{"compound": "trigonal InBN2", "space_group": "P3m1", "method": "GGA-PBEsol", "remark": "doubtful", "direction-averaged optical dielectric constant": 8.312}
{"compound": "rhombohedral In4PAs2Sb", "space_group": "R3m", "method": "SevenNet-l3i5 (machine-learned potential)", "Voigt–Reuss–Hill shear modulus [GPa]": 20.16, "Young's modulus E in the Hill approximation [GPa]": 52.46, "C11 [GPa]": 71.98, "C12 [GPa]": 30.35, "C13 [GPa]": 27.36, "C33 [GPa]": 81.39}
{"compound": "trigonal Zn3Cu3OS5", "space_group": "P3m1", "method": "DFT-LDA", "volume per atom [A^3/atom]": 16.0}
{"compound": "tetragonal TiZrBa2O6", "space_group": "P4/mmm", "lab value": "TiZrBa2O6 (alloy, Pm-3m): band gap 3.3 eV (diffuse reflectance)", "method": "GGA-PBEsol", "computed bandgap [eV]": 1.83}
{"compound": "orthorhombic Ni2CoMn", "space_group": "Pmmm", "system": "+1.5% uniaxial strain along [010], other dimensions held", "method": "BLYP", "magnetic moment [μ_B/atom]": 1.54}
{"compound": "HfVS4", "space_group": "P-3m1", "method": "r²SCAN+rVV10", "magnetic moment [μ_B/atom]": 0.17}
{"compound": "LaYLu2O6", "space_group": "R32", "method": "GGA-PBEsol", "volume per atom [A^3/atom]": 13.9}
{"compound": "monoclinic Sn3NiO2F10", "space_group": "C2/m", "method": "PBE+U", "lattice parameter a [Å]": 9.391, "lattice parameter b [Å]": 6.527, "lattice constant c [Å]": 8.505, "β (conventional cell) [deg]": 123.4}
{"compound": "rhombohedral Al2ScYO6", "space_group": "R3", "method": "MACE-MPA-0 (machine-learned potential)", "ΔEf [eV/atom]": -3.31}
{"compound": "NbFeZn2", "space_group": "P4/mmm", "method": "PET-OMat-S (machine-learned potential)", "volume per atom [A^3/atom]": 14.6}
{"compound": "orthorhombic Zr2SrBaO6", "space_group": "Amm2", "method": "GGA-PBEsol", "volume per atom [A^3/atom]": 14.4}
{"compound": "hexagonal FeCl3", "space_group": "P63/mcm", "lab value": "FeCl3 (R-3): volume 23.04 Å³/atom (diffraction)", "method": "rev-vdW-DF2", "volume per atom [A^3/atom]": 21.0}